Simulation summary

At the HSE06 level, trigonal Ca₂Ni₃CuSnSi [P3m1, #156] shows a formation energy from the elements of -0.37 eV/atom.

At the HSE06 level, tetragonal SnGeSi₄N₈ [I-4, #82] shows a volume per atom of 10.6 Å³ per atom.

At the SOGGA level, rhombohedral CdZn₅S₆ [R3, #146] (+1.5% axial strain in the [11-20] direction) shows a theoretical Eg (direct) of 1.713 eV.

At the PBEsol level, hexagonal CaBi₂SnO₆ [P-6m2, #187] shows an effective mass of electrons of 0.98 m_e.

At the SevenNet-0 (machine-learned potential) level, orthorhombic Mg₂CdSnO₄ [Imm2, #44] shows a frequency of the lowest Γ-point optical mode (negative values denote imaginary frequencies) of 75.40 cm-1.

At the CHGNet 0.3.0 (machine-learned potential) level, A15 Ta3Au [Pm-3n] (+2.4% uniaxial strain along [110]) shows an energy relative to the unstrained structure of 3.213 meV per atom and a uniaxial stress (+ tensile, − compressive) of 2.388 GPa.

At the SevenNet-l3i5 (machine-learned potential) level, orthorhombic MgGa₂SnN₄ [Pmm2, #25] (-2.4% axial strain in the [010] direction) shows an energy relative to the unstrained structure of 4.663 meV per atom and a uniaxial stress (+ tensile, − compressive) of -4.835 GPa.

According to PET-OMat-S (machine-learned potential), orthorhombic chromium diarsenide [Cmc2₁, #36] has an elastic Debye temperature θD of 407.5 K.

At the LDA level, YGaO3 [R3c] shows a hole effective mass (harmonic mean over directions) of 2.090 m_e.

At the LDA level, tetragonal Mn₂AlZn [P4/mmm, #123] shows an orbital moment of the most magnetic element of 0.038 Bohr magnetons.

According to PET-MAD-S 1.6 (machine-learned potential), orthorhombic Ti₂TaCu₃ [Cmmm, #65] has a frequency of the lowest Γ-point optical mode (negative values denote imaginary frequencies) of 114.3 cm-1.

According to PET-OMat-S (machine-learned potential), CrRePt6 [P4/mmm] has a stiffness matrix element C44 of 108.7 GPa, a Poisson's ratio (Hill) of 0.314, an isotropic aggregate VP of 4.112 km s⁻¹, a polycrystalline shear wave velocity of 2.140 km s⁻¹ and an elastic Debye temperature θD of 287.2 K.

According to SCAN+rVV10, InAlO3 [R3c] (-1.5% biaxial strain in the (0001) plane) has an effective mass of electrons of 0.32 m_e.

At the mBEEF level, tetragonal Ni₃Au₄ [I4/mmm, #139] (ferromagnetic order) shows a density of electronic states g(E) within roughly 0.4 eV on either side of the Fermi level of 0.698 states/eV per atom, a spin polarization near the Fermi level of -59.45 % and a largest single-site spin moment (m_max) of 0.726 Bohr magnetons.

According to RPA@r²SCAN, TiRh3B [Pm-3m] has a formation energy from the elements of -0.50 eV/atom.

According to PBEsol, tetragonal calcium hydride [P4₂/mnm, #136] has a median photon energy hν for optical transitions of 6.069 eV and a ΔE relative to P63/mmc of 114.4 meV per atom.

At the AM05 level, K2Ti4O9 [C2/m] (+2.4% uniaxial strain along [010]) shows a theoretical Eg (direct) of 3.212 eV. In the lab, unstrained K2Ti4O9 (C2/m) shows a band gap of 3.54 eV (optical absorption edge).

At the PBEsol level, monoclinic ZrW₂NbC₄ [C2/m, #12] shows a density of electronic states g(E) within roughly 0.2 eV on either side of the Fermi level of 0.271 states/eV per atom.

At the vdW-DF-cx level, carbon tetrafluoride phase II (at a pressure of 0.5 GPa) shows a theoretical Eg (direct) of 9.851 eV.

According to PBEsol, monoclinic CrIr₂Te₄ [C2/m, #12] has a density of electronic states g(E) within roughly 0.2 eV on either side of the Fermi level of 0.496 states/eV per atom, a spin polarization near the Fermi level of 35.25 % and a largest single-site spin moment (m_max) of 3.211 Bohr magnetons.

At the DD-r²SCANH level, rhombohedral In₃ScO₆ [R-3, #148] shows a theoretical Eg (direct) of 4.381 eV.

At the MS-PBEl level, tetragonal CaNiCoC₂ [I-4m2, #119] shows a density of electronic states g(E) within roughly 0.2 eV on either side of the Fermi level of 0.580 states/eV per atom.

According to DD-RSH-CAM, carbon dioxide-I has a theoretical band gap Eg of 12.68 eV.

According to PBEsol, monoclinic Zr₆MoWN₁₂ [Cm, #8] (+1% axial strain in the [010] direction) (remark: doubtful) has a hole effective mass (harmonic mean over directions) of 1.569 m_e.

At the LDA level, tetragonal Co₂Al₃ [I4/mmm, #139] (at a pressure of 4.5 GPa) shows a volume per atom of 11.4 Å³ per atom.

According to SCAN+rVV10, tetragonal AgAlZrSe₄ [I-4, #82] has a theoretical Eg (direct) of 2.127 eV.

At the rSCAN level, chalcopyrite silver indium selenide (+1.6% axial strain in the [001] direction) shows a volume per atom of 28.1 Å³ per atom. As measured, unstrained AgInSe2 (I-42d) has a volume of 27.00 Å³/atom (diffraction).

At the evGW@r²SCAN level, orthorhombic In₂Al₃PAs₄ [Imm2, #44] (+1% (001) biaxial strain) shows a theoretical Eg (direct) of 1.983 eV.

At the MACE-MPA-0 (machine-learned potential) level, monoclinic TcPdO₄ [P2₁/c, #14] (+3% (001) biaxial strain) shows a volume per atom of 11.8 Å³ per atom.

According to GW (G0W0@HSE06), Rb2CsNbO4 [I-42m] (+4.5% shear strain between [001] and [100]) has a theoretical band gap Eg of 5.66 eV.

At the HSE06 level, cubic W₄PtGaS₈ [F-43m, #216] shows a formation energy from the elements of -0.54 eV/atom.

According to PBEsol, orthorhombic Ga₅ScN₆ [Pmm2, #25] has a static εr of 11.1.